Task: estimate the TM result for SbCrF6 (R-3).
Answer: largest local spin magnetic moment μ_spin 2.798 Bohr magnetons

Q: What does M08-SO give for MgMnC2O6 (R-3) (biaxial ε∥ = -1.5%, (10-10) plane)?
A: The largest local spin magnetic moment μ_spin is 4.594 Bohr magnetons.

Task: estimate the DFT-PBEsol result for RuNiAg2 (Fm-3m).
Answer: largest local spin magnetic moment μ_spin 1.555 Bohr magnetons

Task: estimate the M06-SX result for ZrVSe2Te2 (P2/m).
Answer: largest local spin magnetic moment μ_spin 1.988 Bohr magnetons

Task: estimate the HISS result for HfVS4 (P2/m).
Answer: largest local spin magnetic moment μ_spin 1.108 Bohr magnetons

As measured, unstrained V2O3 (R-3c) has an ordered moment of 1.2 μB (for V).
Task: estimate the DFT-HSE06 result for corundum-type V2O3 (R-3c) (-1.2% biaxial strain in the (10-10) plane).
Answer: largest local spin magnetic moment μ_spin 1.659 Bohr magnetons, strain-induced change in total energy 3.070 meV atom⁻¹ and mean in-plane stress (negative in compression) -4.036 GPa

Q: What does optB88-vdW+U give for MnPtSe4 (P-1)?
A: The largest local spin magnetic moment μ_spin is 3.867 Bohr magnetons.

Task: estimate the DFT-HSE06 result for EuY2O4I (P4/mmm).
Answer: largest local spin magnetic moment μ_spin 6.001 Bohr magnetons

Q: What does TASK give for CoPtF6 (R-3) (biaxial ε∥ = +1.6%, (10-10) plane)?
A: The largest local spin magnetic moment μ_spin is 2.828 Bohr magnetons.

Task: estimate the r2SCAN+rVV10 result for defect chalcopyrite manganese thiogallate (biaxial ε∥ = -1.5%, (001) plane).
Answer: largest local spin magnetic moment μ_spin 4.312 Bohr magnetons, strain-induced change in total energy 1.618 meV atom⁻¹ and mean in-plane stress (negative in compression) -0.822 GPa

Q: What does DFT-HSE06 give for Mn3HgTe4 (P1) (ε_[010] = -1.5%, uniaxial)?
A: The largest local spin magnetic moment μ_spin is 4.479 Bohr magnetons.

Task: estimate the DFT-r2SCAN result for CaMnF6 (R-3) (ε_[0001] = -4.5%, uniaxial).
Answer: largest local spin magnetic moment μ_spin 2.566 Bohr magnetons, strain-induced change in total energy 2.859 meV atom⁻¹ and σ (uniaxial, tension positive) -1.329 GPa

Q: What does HSEsol give for V3SnO8 (Immm)?
A: The largest local spin magnetic moment μ_spin is 0.888 Bohr magnetons.

Task: estimate the DFT-PBEsol result for La2Cr2O3S2 (I4/mmm) (remark: not the ground state; doubtful: two programs disagree under PBEsol).
Answer: largest local spin magnetic moment μ_spin 1.494 Bohr magnetons

Experiment gives unstrained CuV2O6 (triclinic, P-1) an ordered moment of 0.72 μB (for Cu, 0 K, powder neutron diffraction with NMR extrapolation).
Task: estimate the DFT-PBEsol result for CuV2O6 (copper metavanadate) (P-1) (ε_[001] = -0.5%, uniaxial).
Answer: largest local spin magnetic moment μ_spin 0.561 Bohr magnetons, strain-induced change in total energy 0.064 meV atom⁻¹ and σ (uniaxial, tension positive) -0.307 GPa

Q: What does MS2 give for Ca3VO4 (Cmmm) (remark: not the ground state)?
A: The largest local spin magnetic moment μ_spin is 2.565 Bohr magnetons.